{"formula": "Al4Ga3P4As3", "sg": "R3m", "xc": "GFN1-xTB (tight binding)", "remark": "without LO-TO splitting", "highest zone-center phonon [cm⁻¹]": 414}
{"formula": "wurtzite GaAs", "xc": "LDA", "remark": "without LO-TO splitting", "highest zone-center phonon [cm⁻¹]": 270, "experiment": "GaAs (P63mc): highest zone-centre phonon = 267 cm⁻¹ (nanostructure, Raman scattering at room temperature)"}
{"formula": "ZnCd3S3Se", "sg": "R3m", "case": "+1.6% biaxial strain parallel to (10-10)", "xc": "PET-OMat-S+D3(BJ) (machine-learned potential)", "remark": "without LO-TO splitting", "highest zone-center phonon [cm⁻¹]": 282}
{"formula": "In2AsSb", "sg": "P-4m2", "xc": "vdW-DF-cx", "remark": "without LO-TO splitting", "highest zone-center phonon [cm⁻¹]": 200}
{"formula": "SnSi2GeO8", "sg": "C2", "xc": "r²SCAN", "remark": "without LO-TO splitting", "highest zone-center phonon [cm⁻¹]": 1101}
{"formula": "MoSeTe", "sg": "P63mc", "xc": "PBE+D3(BJ)", "remark": "without LO-TO splitting", "highest zone-center phonon [cm⁻¹]": 321}
{"formula": "cinnabar (HgS)", "sg": "P3221", "case": "-2.25% biaxial strain parallel to (10-10)", "xc": "PBE+D3(BJ)", "remark": "without LO-TO splitting", "highest zone-center phonon [cm⁻¹]": 321, "experiment": "unstrained HgS (P3121): highest zone-centre phonon = 342 cm⁻¹ (Raman and infrared spectroscopy)"}
{"formula": "ZrTaN2", "sg": "P-6m2", "xc": "SevenNet-0 (machine-learned potential)", "remark": "without LO-TO splitting", "highest zone-center phonon [cm⁻¹]": 501}
{"formula": "CuPt-ordered AlGaAs2", "sg": "R3m", "case": "uniaxial strain ε = -1.5% along [0001]", "xc": "SevenNet-l3i5 (machine-learned potential)", "remark": "without LO-TO splitting", "highest zone-center phonon [cm⁻¹]": 338}
{"formula": "MoWO6", "sg": "P4mm", "case": "-2.4% biaxial strain parallel to (001)", "xc": "PBEsol", "remark": "without LO-TO splitting", "highest zone-center phonon [cm⁻¹]": 1082}
{"formula": "cubic perovskite TiBaO3", "case": "-4.5% biaxial strain parallel to (001)", "xc": "rigid-ion Morse (force field)", "remark": "without LO-TO splitting", "highest zone-center phonon [cm⁻¹]": 722, "experiment": "unstrained TiBaO3 (P4mm): highest zone-centre phonon = 515 cm⁻¹ (single crystal, Raman)"}
{"formula": "Ni3CoGe2Si2", "sg": "Pm", "xc": "MACE-MPA-0 (machine-learned potential)", "remark": "without LO-TO splitting", "highest zone-center phonon [cm⁻¹]": 338}
{"formula": "AgInAsCl", "sg": "P3m1", "case": "+2% biaxial strain in the (0001) plane, other dimensions held", "xc": "PBEsol", "remark": "without LO-TO splitting", "highest zone-center phonon [cm⁻¹]": 221}
{"formula": "NiSb2", "sg": "Pnnm", "xc": "rev-vdW-DF2", "remark": "without LO-TO splitting", "highest zone-center phonon [cm⁻¹]": 231}
{"formula": "MoWSe4", "sg": "Pmmn", "case": "uniaxial strain ε = -0.5% along [010]", "xc": "MACE-MPA-0+D3(BJ) (machine-learned potential)", "remark": "without LO-TO splitting", "highest zone-center phonon [cm⁻¹]": 321}
{"formula": "Ti3VSi8", "sg": "Amm2", "xc": "PET-MAD-S 1.6 (machine-learned potential)", "remark": "without LO-TO splitting", "highest zone-center phonon [cm⁻¹]": 478}
{"formula": "AlN", "xc": "PBEsol+D3(BJ)", "remark": "without LO-TO splitting", "highest zone-center phonon [cm⁻¹]": 730, "experiment": "AlN (F-43m): highest zone-centre phonon = 646 cm⁻¹ (film, infrared spectroscopic ellipsometry)"}
{"formula": "PbGe3", "sg": "P-4m2", "xc": "LDA", "remark": "without LO-TO splitting", "highest zone-center phonon [cm⁻¹]": 249}
{"formula": "CdSnO3", "sg": "R32", "case": "+1.5% biaxial strain in the (0001) plane", "xc": "MACE-MPA-0 (machine-learned potential)", "remark": "without LO-TO splitting", "highest zone-center phonon [cm⁻¹]": 589}
{"formula": "cristobalite-type BPO4", "xc": "PBEsol", "remark": "without LO-TO splitting", "highest zone-center phonon [cm⁻¹]": 1098}
{"formula": "PtRbCsCl6", "sg": "F-43m", "xc": "r²SCAN", "remark": "without LO-TO splitting", "highest zone-center phonon [cm⁻¹]": 334}
{"formula": "ZnHg3Te4", "sg": "P-4m2", "case": "+1.2% biaxial strain parallel to (001)", "xc": "LDA", "remark": "without LO-TO splitting", "highest zone-center phonon [cm⁻¹]": 170}
{"formula": "NiAs-type MnSe", "case": "uniaxial strain ε = +1% along [1-100]", "xc": "r²SCAN", "remark": "doubtful: the differences between the cells may be largely numerical noise or rounding; without LO-TO splitting", "highest zone-center phonon [cm⁻¹]": 230}
{"formula": "CuPt-ordered In2PAs", "case": "-1.5% biaxial strain parallel to (0001)", "xc": "GFN1-xTB (tight binding)", "remark": "without LO-TO splitting", "highest zone-center phonon [cm⁻¹]": 338}